Computed values

DFT-HSE06 gives LiMgAs [F-43m] a calculated least direct gap of 2.55 eV.

DFT-HSE06 gives CuNbO₄ [P2/c] a calculated least direct gap of 2.19 eV.

DFT-HSE06 predicts that bismuth(III) arsenate [C2/c] has a calculated least direct gap of 3.95 eV and a calculated band gap with spin-orbit coupling of 3.62 eV.

DFT-HSE06 predicts that SrLa₂Te₄ [I4̄2d] has a calculated least direct gap of 1.90 eV.

DFT-HSE06 predicts that Tb2Ge2O7 [P41212] (remark: 4f levels left out) has a calculated least direct gap of 5.75 eV and a calculated band gap with spin-orbit coupling of 5.73 eV.

DFT-HSE06 predicts that KLuO₂ [R3̄m] has a calculated least direct gap of 5.55 eV.

DFT-HSE06 gives calcium telluride [P6₃/mmc] a calculated least direct gap of 3.19 eV.

DFT-r2SCAN gives zinc-blende GeC [F-43m] a calculated least direct gap of 3.68 eV.

DFT-HSE06 gives In₂SnTe [I4̄2d] a calculated least direct gap of 0.34 eV.

B3LYP predicts that Sn₁₂Ge₁₁TeO₄₈ [P1] has a calculated least direct gap of 2.37 eV, a calculated band gap with spin-orbit coupling of 1.83 eV, a density of 6.47 g/cm³ and an energy above competing phases of 95 meV/atom.

r2SCAN+U predicts that BaCu₂O₄ [P4/mnc] has a calculated least direct gap of 1.87 eV.

DFT-HSE06 gives Hg₂CdTe₃ [Cc] a calculated least direct gap of 0.48 eV and a calculated band gap with spin-orbit coupling of 0.17 eV.

DFT-HSE06 predicts that TlGaO₂ [R3̄m] has a calculated least direct gap of 1.56 eV and a calculated band gap with spin-orbit coupling of 0.17 eV.

DFT-HSE06 gives TaSbO₅ [Cc] a calculated least direct gap of 4.19 eV, a density of 7.72 g/cm³ and an energy above competing phases of -12 meV/atom.

HSE06+D3 gives CsSrSb [P4/nmm] a calculated least direct gap of 2.21 eV, a calculated band gap with spin-orbit coupling of 2.05 eV, a density of 4.23 g/cm³ and an energy above competing phases of -22 meV/atom.

DFT-HSE06 gives Na2ZnGeO4 [Pc] a calculated least direct gap of 4.61 eV and a calculated band gap with spin-orbit coupling of 4.54 eV.

DFT-HSE06 gives RbBaCaH3S [P4/nmm] a calculated least direct gap of 3.77 eV and a calculated band gap with spin-orbit coupling of 3.71 eV.

r2SCANh gives CaSn₂Te₃ [Immm] a calculated least direct gap of 1.07 eV, a calculated band gap with spin-orbit coupling of 0.86 eV, a density of 5.61 g/cm³ and an energy above competing phases of 28 meV/atom.

r2SCAN0 gives BaMgH₃Cl [Pnma] a calculated least direct gap of 5.08 eV, a density of 3.05 g/cm³ and an energy above competing phases of 91 meV/atom.

DFT-r2SCAN gives wadeite-type Rb₂TiSi₃O₉ a calculated least direct gap of 3.77 eV.

DFT-PBEsol gives TiRuO3 [R-3] a calculated least direct gap of 0.42 eV.

DFT-HSE06 predicts that KCuTiSe₂S [Cmcm] has a calculated least direct gap of 0.38 eV and a calculated band gap with spin-orbit coupling of 0.36 eV.

DFT-HSE06 predicts that B₃AsP₂ [Cmc2₁] has a calculated least direct gap of 1.80 eV and a calculated band gap with spin-orbit coupling of 1.77 eV.

DFT-HSE06 predicts that LaLuTeO6 [P212121] has a calculated least direct gap of 5.16 eV.

DFT-HSE06 predicts that KLa₂AgTe₄ [P2/m] has a calculated least direct gap of 2.08 eV and a calculated band gap with spin-orbit coupling of 1.57 eV.

DFT-HSE06 predicts that SbAs₃Te₆ [P2₁/m] has a calculated least direct gap of 0.77 eV and a calculated band gap with spin-orbit coupling of 0.54 eV.

DFT-HSE06 predicts that ordered Hg₀.₅Cd₀.₅Te [R3m] has a calculated least direct gap of 0.59 eV and a calculated band gap with spin-orbit coupling of 0.29 eV.

DFT-HSE06 predicts that Cu₂GaAlSe₂S₂ [C2] has a calculated least direct gap of 2.22 eV and a calculated band gap with spin-orbit coupling of 2.20 eV.

DFT-HSE06 gives gallium(II) selenide [P6̄m2] a calculated least direct gap of 1.85 eV and a calculated band gap with spin-orbit coupling of 1.83 eV. In the lab, it shows a smallest direct gap of 2.03 eV (ε, single crystal, 300 K, from excitonic lineshape fit to absorption edge, E perpendicular to c, optical absorption) and a band gap of 1.99 eV (micro-photoluminescence peak at room temperature).

DFT-HSE06 gives MgFeSi₂N₄ [P2₁] a calculated least direct gap of 3.69 eV.

DFT-HSE06 gives NdPaO₄ [I4₁/amd] (remark: 4f levels left out) a calculated least direct gap of 4.60 eV.

DFT-HSE06 predicts that Ca3Cd2O5 [Immm] has a calculated least direct gap of 3.75 eV.